DFT (PBE) run on SiGe in #51 finished: E_form = 0.02 eV atom⁻¹
PW91 run on TaV in #221 finished: E_form = 0.02 eV atom⁻¹
PET-OMat-S (machine-learned potential) run on WNb in #221 finished: E_form = -0.01 eV atom⁻¹
DFT (r2SCAN) run on MoAg in #51 finished: E_form = 0.54 eV atom⁻¹
DFT (r2SCAN) run on CaC6 in #221 finished: E_form = 1.99 eV atom⁻¹
DFT (PBE) run on CdZnSe2 in R3m finished: E_form = -0.65 eV atom⁻¹
DFT (PBEsol) run on TlLi2Sb in Fm-3m finished: E_form = -0.44 eV atom⁻¹
LAK run on ScInN2 in #129 (remark: doubtful: it includes the strain energy of another functional's geometry) finished: E_form = -1.00 eV atom⁻¹
DFT (PBE) run on Hf3NbB8 in P6/mmm finished: E_form = -0.95 eV atom⁻¹
PET-OMAD-S (machine-learned potential) run on RuRh2Al3 in P-3m1 finished: E_form = -0.98 eV atom⁻¹
PET-OMAD-S (machine-learned potential) run on A15 V3Si in Pm-3n finished: E_form = -0.52 eV atom⁻¹; vs observed: formation enthalpy = -185.6 kJ/mol (powder, calorimetry)
DFT (r2SCAN) run on tantalum phosphide in #187 finished: E_form = -1.02 eV atom⁻¹